Computed values

## Hf4C3O (Cmmm)
HISS results
volume: 12.2 Å³ per atom

## orthorhombic K2Li2SnTe4 (C222, #21)
rev-vdW-DF2 results
volume: 34.6 Å³ per atom

## trigonal CaVZnF6 (P312, #149), +3.6% biaxial strain in the (0001) plane
PBEsol results
largest atomic spin magnetic moment: 2.354 μB
energy relative to the unstrained structure: 9.228 meV atom⁻¹
average in-plane normal stress (+ tensile, − compressive): 3.244 GPa

## trigonal HfTi2C3 (P3m1, #156)
HSE06 results
volume: 12.9 Å³ per atom

## tetragonal CuNi2Al3 (P4/mmm, #123)
HSE06 results
DOS within ~0.2 eV of EF: 0.226 states/eV per atom

## Cs2MgBr4 (I4/mmm)
PBEsol results
direction-averaged optical dielectric constant: 3.082
zero-frequency electronic refractive index (directional average): 1.756
birefringence Δn (ne − no): -0.024

## tetragonal AuGa2AlAs4 (I-42m, #121)
PET-OMAD-S (machine-learned potential) results
volume: 22.9 Å³ per atom

## WNbMoAl (P4mm)
optB88-vdW results
calculated band-gap energy: 0.00 eV

## tetragonal ScTiO (P4/nmm, #129)
MACE-MPA-0 (machine-learned potential) results
volume: 13.2 Å³ per atom

## orthorhombic Nb5Ir (Cmmm, #65)
HSE06 results
DOS within ~0.2 eV of EF: 0.433 states/eV per atom

## monoclinic Y2Cu3Al (Cm, #8)
r²SCAN results
ρ(300 K): 53.9 μΩ cm

## orthorhombic MgTaPt6 (Cmmm, #65)
r²SCAN results
volume: 15.5 Å³ per atom

## trigonal InGa2AlSb4 (P3m1, #156)
PBEsol results
c44: 20.79 GPa
isotropic Poisson ratio (VRH): 0.278
hardness (Vickers, empirical estimate): 3.767 GPa
speed of sound (longitudinal, polycrystalline): 3.922 km/s
polycrystalline shear wave velocity: 2.173 km/s
elastic-constant Debye temperature TD: 231.5 K

## cubic FePbF6 (Fm-3m, #225)
PET-OMat-S (machine-learned potential) results
remark: without LO-TO splitting
maximum zone-center phonon frequency (no LO-TO splitting): 465 cm⁻¹

## orthorhombic VRuIr2O8 (Immm, #71)
PBEsol results
remark: doubtful
volume: 10.3 Å³ per atom

## cubic ZrRu2Si (Fm-3m, #225), -3% uniaxial strain along [001]
evGW0@r2SCAN results
calculated band-gap energy: 0.42 eV

## monoclinic ZrTiTe4 (C2/m, #12), at 1 GPa
HSE06+D3(BJ) results
volume: 25.6 Å³ per atom

## trigonal AgAlS2 (P3m1, #156), +0.75% biaxial strain in the (11-20) plane
PBEsol results
volume: 18.0 Å³ per atom
observed: unstrained AgAlS2 (P3m1): volume 18.14 Å³/atom (diffraction)

## tetragonal Pt2Ag2Zn (I4/mmm, #139)
HSE06 results
c33: 163.3 GPa
c44: 68.66 GPa
isotropic Poisson ratio (VRH): 0.356
speed of sound (longitudinal, polycrystalline): 3.800 km/s
polycrystalline shear wave velocity: 1.796 km/s
elastic-constant Debye temperature TD: 240.3 K

## monoclinic SrGeP2O8 (C2/m, #12)
PBEsol results
volume: 12.2 Å³ per atom
observed: SrGeP2O8 (C2/c): volume 12.17 Å³/atom (293 K, diffraction)

## tetragonal Co2Ni3Ag (P4/mmm, #123), +0.75% biaxial strain in the (001) plane
PBEsol results
volume: 11.5 Å³ per atom

## tetragonal BaPt2As2 (I4/mmm, #139)
PET-OMAD-S (machine-learned potential) results
c44: 34.70 GPa
isotropic Poisson ratio (VRH): 0.326
speed of sound (longitudinal, polycrystalline): 3.510 km/s
polycrystalline shear wave velocity: 1.783 km/s
elastic-constant Debye temperature TD: 214.9 K

## tetragonal ZrRhAl5 (P4/mmm, #123)
PBEsol results
DOS within ~0.2 eV of EF: 0.332 states/eV per atom
Hill-averaged shear modulus GH: 73.73 GPa
modulus of elasticity (Hill average): 183.7 GPa
c11: 235.3 GPa
c12: 45.79 GPa
c13: 70.68 GPa

## monoclinic CdZn3Se2Te2 (Pm, #6), -1.2% biaxial strain in the (010) plane
HSE06 results
a-axis lattice constant: 7.296 Å
unit-cell parameter b: 4.306 Å
cell parameter along the c axis: 7.322 Å
mass density: 5.531 g/cm^3
mean NN distance: 2.524 Å
d_min(Se–first shell): 2.443 Å